| crystal | symmetry | system | experiment | method | mean atomic volume [Å3/atom] |
|---|---|---|---|---|---|
| Hg2Tl7 | C2/m | - | - | r2SCAN meta-GGA | 29.2 |
| LaVO4 | I41/a | - | LaVO4 (P21/c): volume 13.91 Å³/atom (diffraction) | r²SCAN+rVV10 | 13.3 |
| HfCa2O4 | P42/ncm, no. 138 | - | - | r2SCAN meta-GGA | 13.9 |
| Sn2Nb3Ti3 | R32, no. 155 | spin-paired calculation | - | r2SCAN meta-GGA | 18.3 |
| chromium(II,III) fluoride | C2/c, no. 15 | - | volume 12.85 Å³/atom (diffraction) | r2SCAN meta-GGA | 12.7 |
| LiGaSe2 | Pna21 | - | volume 22.98 Å³/atom (diffraction) | r2SCAN meta-GGA | 23.4 |
| Fe11CrSi4 | P4mm, no. 99 | - | - | r2SCAN meta-GGA | 11.2 |
| Nb6RhPd | Pm-3 | - | - | r2SCAN meta-GGA | 17.2 |
| magnesium polonide | F-43m, no. 216 | - | - | r2SCAN meta-GGA | 37.0 |
| W7Ta | Im-3m, no. 229 | - | - | r2SCAN meta-GGA | 16.1 |
| InCdNa3 | P21/m, no. 11 | - | - | r2SCAN meta-GGA | 25.8 |
| rock-salt scandium bismuthide | Fm-3m, no. 225 | - | - | r²SCAN+rVV10 | 26.8 |